Calculated properties

BaFe₂(P₂O₇)₂ in P-1 by r²SCAN+U (remark: without LO-TO splitting) => highest zone-center phonon 1220 cm-1
FeCrIrO₆ in P-31c by r²SCAN+U (remark: without LO-TO splitting) => highest zone-center phonon 702 cm-1
SrGa2O4 in P21/c by DFT-r2SCAN (remark: without LO-TO splitting) => highest zone-center phonon 771 cm-1
Dy₃Si₂O₆Cl₅ in C2/m by DFT-r2SCAN (remark: has imaginary modes; without LO-TO splitting) => highest zone-center phonon 1140 cm-1
SrCl₂·6H₂O in P321 by r²SCAN+rVV10 (remark: without LO-TO splitting) => highest zone-center phonon 3666 cm-1
Ba₂Ta₂O₇ in Imma by DFT-r2SCAN (remark: has imaginary modes; without LO-TO splitting) => highest zone-center phonon 847 cm-1
cotunnite-type MnF₂ by r²SCAN+U (remark: without LO-TO splitting) => highest zone-center phonon 437 cm-1 [measured: MnF2 (rutile, P42/mnm): highest zone-centre phonon = 476 cm⁻¹ (single crystal, 298 K, B2g, highest Raman-active mode; infrared modes not listed, Raman scattering)]
ZnMoO4 in C2/m by DFT-r2SCAN (remark: without LO-TO splitting) => highest zone-center phonon 977 cm-1 [measured: ZnMoO4 (P2/c): highest zone-centre phonon = 878 cm⁻¹ (powder, FT-Raman)]
CsC₄O₃SF₉ in P2₁ by r²SCAN+rVV10 (remark: without LO-TO splitting) => highest zone-center phonon 1337 cm-1
Li3IrH6 in Pnma by DFT-r2SCAN (remark: has imaginary modes; without LO-TO splitting) => highest zone-center phonon 2233 cm-1
AgV2O6 in C2/c by DFT-r2SCAN (remark: has imaginary modes; without LO-TO splitting) => highest zone-center phonon 950 cm-1
SbO2 in Pnna by DFT-r2SCAN (remark: has imaginary modes; without LO-TO splitting) => highest zone-center phonon 822 cm-1
SrMg₂Sb₂ in P-3m1 by r²SCAN+rVV10 (remark: without LO-TO splitting) => highest zone-center phonon 246 cm-1
Ta₂TeO₈ in C2/m by DFT-r2SCAN (remark: has imaginary modes; without LO-TO splitting) => highest zone-center phonon 967 cm-1
K₂PrBr₅ in Pnma by r²SCAN+rVV10 (remark: without LO-TO splitting) => highest zone-center phonon 180 cm-1
InSbSe4 in P2/m by r²SCAN+rVV10 (remark: without LO-TO splitting) => highest zone-center phonon 245 cm-1